Computed values

Ag1 La1 S1 Se1 (P3m1, #156) by GGA-PBEsol → hole mass (harmonic mean over directions) 0.538 m_e, shear modulus (Hill average) 15.01 GPa, Young's modulus (Hill average) 41.57 GPa, elastic constant C11 100.6 GPa, elastic constant C12 42.12 GPa
Mg2SiO4 (Fd-3m) by PET-MAD-S 1.6 (machine-learned potential) → volume 9.4 Å³/atom; vs observed: volume 9.36 Å³/atom (diffraction)
CdHg3O4 (Pm), -2% biaxial strain in the (010) plane by r2SCAN+D3(BJ) → lowest optical phonon at the zone centre (negative if imaginary) -81.58 cm⁻¹
Al1 As2 Ga3 P2 (Pmm2, #25), at 1.5 gigapascals by r2SCAN+D3(BJ) (remark: without LO-TO splitting) → top optical phonon 442 cm-1
Sc3CuIn3Si2 (P-62m) by GGA-PBEsol (remark: without LO-TO splitting) → top optical phonon 292 cm-1
Ca1 Hf1 Sb2 (R3m, #160) by HSE12 → density of states within about 0.2 eV of the Fermi level 0.158 states/eV per atom, mean Fermi velocity 5.462 10⁵ m/s
Ag2 Al2 Mg1 (C2/m, #12), +1.2% (001) biaxial strain by EAM (force field) (remark: doubtful: it relaxed to a cell whose proportions differ from the given one's by over 8%) → volume 18.6 Å³/atom
Ba2 Co1 Cu2 O2 S2 (I4/mmm, #139), at 12 gigapascals by PET-OMat-S (machine-learned potential) (remark: doubtful: it relaxed to a cell whose proportions differ from the given one's by over 8%) → volume 15.7 Å³/atom